We ran DFT (LDA) on BaGe₂Rh₂(101) surface (I4/mmm, no. 139) (3.9-Å-thick slab) and found that its work function is 4.46 eV.
We ran DFT-HSE06 on Ag₂Pd(001) surface (Pnma, no. 62) (4.5-Å-thick slab) and found that its work function is 4.58 eV.
When Heusler Co₂FeSi is calculated with DFT (LDA), the density of states within about 0.4 eV of the Fermi level is 1.251 states/eV per atom, the spin polarisation near the Fermi level is -65.07 % and the largest spin moment on one atom is 2.526 μB. Experiment gives it an ordered moment of 2.6 μB (L2_1 full Heusler, for Fe, 300 K, XMCD at L2).
We ran DFT-PBEsol on substitutional bismuth on the silver site (Bi_{Ag}) in delafossite silver gallium oxide (R3̄m, no. 166) (substituted fraction x = 1/13) (remark: doubtful: two programs disagree under PBEsol) and found that its largest spin moment on one atom is 0.203 μB.
When the (10-11) surface of Ta12Cr (R-3m) (9.2 Å film) is calculated with r²SCAN+SOC (remark: doubtful: it includes the strain energy of another functional's geometry), the surface energy is 2.60 J/m2.
We ran DFT-PBEsol on AgCoF₄(010) surface (Cmmm, no. 65) (14.5-Å-thick slab) (remark: not the ground state) and found that its largest spin moment on one atom is 2.918 μB.
When Ag₃K₃Sb₂ (R3̄m, no. 166) is calculated with SCAN (remark: doubtful: it includes the strain energy of another functional's geometry), the energy of formation is -0.40 eV/atom.
When Ge₅Si (P2/m, no. 10) is calculated with GFN1-xTB (tight binding), the computed widest gap near the Fermi level is 0.205 eV and the computed gap between filled and empty levels is 0.205 eV.
When substitutional boron on the indium site (B_{In}) (site 2 of 2) in Al₃As₆GaIn₂ (P3m1, no. 156) (substituted fraction x = 1/8) is calculated with DFT-PBEsol, the substitution energy is 1.22 eV.
We ran PET-OMAD-S (machine-learned potential) on Ca₂SnTe₃ (P3̄m1, no. 164) and found that its volume is 31.5 Å³/atom.
When AgAl₃(100) surface (P4/nmm, no. 129) (12.9-Å-thick slab) is calculated with r²SCAN+SOC (remark: doubtful), the density of states within about 0.2 eV of the Fermi level is 0.346 states/eV per atom.
When a neutral zirconium-on-aluminum antisite defect (Zr_{Al}) in Al₃CoNiPtZr₃ (P3, no. 143) (27 atoms/cell) is calculated with DFT-HSE06, the density of states within about 0.4 eV of the Fermi level is 0.348 states/eV per atom.
We ran DFT-PBEsol on a (110) film of Ca5ZnIn4 (about 8 Å thick, with Tl for the outermost In) and found that its mean distance to the nearest neighbour is 3.214 Å, its height between the outermost atoms is 5.585 Å and its distance from a replaced site to the nearest atom of the rest of the film is 3.257 Å.
When ordered Sn₀.₂₅Ge₀.₇₅ (Pmm2, no. 25) is calculated with PET-MAD-S 1.6 (machine-learned potential), the energy of formation is 0.06 eV/atom.
We ran DFT-HSE06 on C₃Nb₂VW (R3m, no. 160) and found that its density of states within about 0.2 eV of the Fermi level is 0.229 states/eV per atom.
We ran PBEsol+DMFT on MnPd6Ni (P4/mmm) and found that its largest lasting moment of a d shell in the paramagnet is 4.163 μB and its largest instantaneous moment of a d shell is 4.238 μB.
When NbRu₃(0001) surface (P6₃/mmc, no. 194) (8.7-Å-thick slab) is calculated with DFT-r2SCAN, the work function is 4.48 eV.
We ran DFT-HSE06 on Rh₂Ta (Pnma, no. 62) (remark: doubtful: it includes the strain energy of another functional's geometry) and found that its energy of formation is -0.79 eV/atom.
When MnRh₂Zr(110) surface (Fm3̄m, no. 225) (6.6-Å-thick slab) is calculated with DFT-PBEsol, the density of states within about 0.2 eV of the Fermi level is 0.673 states/eV per atom, the spin polarisation near the Fermi level is -1.17 % and the largest spin moment on one atom is 4.018 μB.
We ran vdW-DF2 on CuMgScZn (F4̄3m, no. 216) and found that its density of states within about 0.4 eV of the Fermi level is 0.524 states/eV per atom.
When a neutral zirconium-on-antimony antisite defect (Zr_{Sb}) (5-fold site) in InSb₂Zr (Amm2, no. 38) (24-atom cell, chemical potentials of the pure elements) is calculated with r²SCAN+D3(BJ)-ATM+SOC (remark: doubtful: it includes the strain energy of another functional's geometry), the defect formation energy is 1.96 eV.
When Cu₂Pd₅Ti(100) surface (I4/mmm, no. 139) (3.9-Å-thick slab) is calculated with DFT-HSE06 (remark: doubtful: it includes the strain energy of another functional's geometry), the surface energy is 1.52 J/m2.
When Ca₃GaIr₂ (R3̄c, no. 167) is calculated with TM, the density of states within about 0.4 eV of the Fermi level is 0.507 states/eV per atom.
We ran DFT-PBEsol on Bi₂F₈Fe(001) surface (C2/m, no. 12) (8.8-Å-thick slab) and found that its ionization energy is 2.88 eV.
When CGaMnMo (P3̄m1, no. 164) is calculated with DFT (LDA), the net moment is 0.57 μB/atom.
We ran DFT-PBEsol on B₁₅Ga₃O₂P₁₆ (Cm, no. 8) (two dopants in close proximity) (remark: doubtful: the cells may differ in a second way, such as a distortion that only some of them made, so their differences needn't come from the stated change) and found that its interaction energy of the pair (negative for attraction) is -1.581 eV.
When Nb₅Te₄(101) surface (I4/m, no. 87) (6.8-Å-thick slab) is calculated with DFT-HSE06 (remark: doubtful: it includes the strain energy of another functional's geometry), the surface energy is 1.09 J/m2.
We ran TM on ordered Sn₀.₇₅Ge₀.₂₅SeS (P1, no. 1) (remark: doubtful: it includes the strain energy of another functional's geometry) and found that its energy of mixing from GeSeS and SnSeS in the Pc structure is 0.445 meV/atom.
When Al₃Ni₂Ta(110) surface (P4/mmm, no. 123) (8.1-Å-thick slab) is calculated with HISS+SOC (remark: doubtful: it includes the strain energy of another functional's geometry), the surface energy is 2.14 J/m2.
We ran r²SCAN+SOC on a neutral aluminum vacancy defect (Vac_{Al}) (next to 4 Pt) in Al₃CuPt₂ (P4̄m2, no. 115) (24-atom cell, chemical potentials of the pure elements) (remark: doubtful: it includes the strain energy of another functional's geometry) and found that its defect formation energy is 2.57 eV.
When substitutional iodine on the selenium site (I_{Se}) in 1T-hafnium diselenide (P3̄m1, no. 164) (substituted fraction x = 1/18) is calculated with rVV10, the substitution energy is 0.24 eV.
We ran MACE-MPA-0 (machine-learned potential) on a neutral selenium vacancy defect (Vac_{Se}) in a sheet of Bi₂S₂Se (35-atom cell, chemical potentials of the pure elements) and found that its defect formation energy is 1.55 eV.